First-principles data

Task: estimate the r²SCAN result for LaSc5In3 (P-62m).
Answer: average volume per atom 24.5 Å^3/atom

Task: estimate the r²SCAN result for rhombohedral Ir₃Sc₄ (R3̄m).
Answer: average volume per atom 18.6 Å^3/atom

Q: What does r²SCAN give for cubic Al₁₂Mg₁₆Ti (I4̄3m)?
A: The average volume per atom is 19.4 Å^3/atom.

Q: What does r²SCAN give for tetragonal CaF₄Sr (I4₁/amd)?
A: The average volume per atom is 14.8 Å^3/atom.

Task: estimate the r²SCAN result for rhombohedral O₁₂TeYb₆ (R3̄).
Answer: average volume per atom 12.9 Å^3/atom

Q: What does r²SCAN give for YAu7Zn5 (Imm2)?
A: The average volume per atom is 17.0 Å^3/atom.

Q: What does r2SCAN+U give for orthorhombic FeO₁₂P₃Zr (Pna2₁)?
A: The average volume per atom is 14.3 Å^3/atom.

Task: estimate the r2SCAN+rVV10 result for rhombohedral AgBr₆Li₂Sb (R3).
Answer: average volume per atom 26.3 Å^3/atom

Task: estimate the r²SCAN result for RaCrTeO6 (C2).
Answer: average volume per atom 15.3 Å^3/atom

Q: What does r2SCAN+U give for monoclinic Br₈Pb₂RbU (P2/m)?
A: The average volume per atom is 39.3 Å^3/atom.

Q: What does r²SCAN give for monoclinic LaN₆Pa₃ (P2₁/m)?
A: The average volume per atom is 15.2 Å^3/atom.

Task: estimate the r²SCAN result for tetragonal CuIr₆Ru (P4/mmm).
Answer: average volume per atom 13.9 Å^3/atom

Task: estimate the r2SCAN+rVV10 result for triclinic C₁₄H₁₅ClN₂OPd (P1̄).
Answer: average volume per atom 10.1 Å^3/atom

Q: What does r²SCAN give for rhombohedral Fe₃MnNb₂ (R3̄m)?
A: The average volume per atom is 13.7 Å^3/atom.

Q: What does r²SCAN give for hexagonal Mn₁₂P₇Th₂ (P6̄)?
A: The average volume per atom is 14.6 Å^3/atom.

Q: What does r2SCAN+rVV10 give for Rb2AmBr6 (C2/m)?
A: The average volume per atom is 34.4 Å^3/atom.

Task: estimate the r2SCAN+rVV10 result for rhombohedral K₄S₈U₃Y (R3̄m).
Answer: average volume per atom 26.5 Å^3/atom

Task: estimate the r²SCAN result for orthorhombic Co₃Ni₂Pt₃ (Immm).
Answer: average volume per atom 12.7 Å^3/atom

Task: estimate the r2SCAN+rVV10 result for monoclinic MoS₄Ta (Pm).
Answer: average volume per atom 18.7 Å^3/atom

Task: estimate the r²SCAN result for Ti2MoRh (P4/mmm).
Answer: average volume per atom 15.0 Å^3/atom

Q: What does r²SCAN give for hexagonal Ti₄Zn₃ (P6/mmm)?
A: The average volume per atom is 15.4 Å^3/atom.

Task: estimate the r²SCAN result for trigonal Sr₃Ga₃TaSi₂O₁₄ (STGS) (P321).
Answer: average volume per atom 13.2 Å^3/atom
Experiment gives it a volume of 13.15 Å³/atom (diffraction).

Task: estimate the r²SCAN result for tetragonal LaMgSi (P4/nmm).
Answer: average volume per atom 24.4 Å^3/atom

Q: What does r²SCAN give for monoclinic Al₂As₂Sr (P2/m)?
A: The average volume per atom is 24.7 Å^3/atom.

Task: estimate the r²SCAN result for Na3Al2(PO4)2F3 (Cmc21).
Answer: average volume per atom 11.1 Å^3/atom

Task: estimate the r2SCAN+rVV10 result for orthorhombic CdMg₃RbSb₃ (Pmm2).
Answer: average volume per atom 30.7 Å^3/atom

Task: estimate the r2SCAN+rVV10 result for tetragonal AuI₅Rb₂ (I4mm).
Answer: average volume per atom 41.9 Å^3/atom

Task: estimate the r²SCAN result for monoclinic Mg₃NP (P2₁/m).
Answer: average volume per atom 17.8 Å^3/atom

Task: estimate the r2SCAN+rVV10 result for monoclinic C₁₈H₁₆ (P2₁/c).
Answer: average volume per atom 8.6 Å^3/atom
Experimentally, it has a volume of 9.27 Å³/atom (291 K, diffraction).

Task: estimate the r2SCAN+rVV10 result for monoclinic BaCuS₃ (P2₁).
Answer: average volume per atom 24.0 Å^3/atom

Q: What does r²SCAN give for YZr2Rh (Immm)?
A: The average volume per atom is 22.1 Å^3/atom.

Q: What does r²SCAN give for SrPt2Sn2 (P4/nmm)?
A: The average volume per atom is 23.2 Å^3/atom.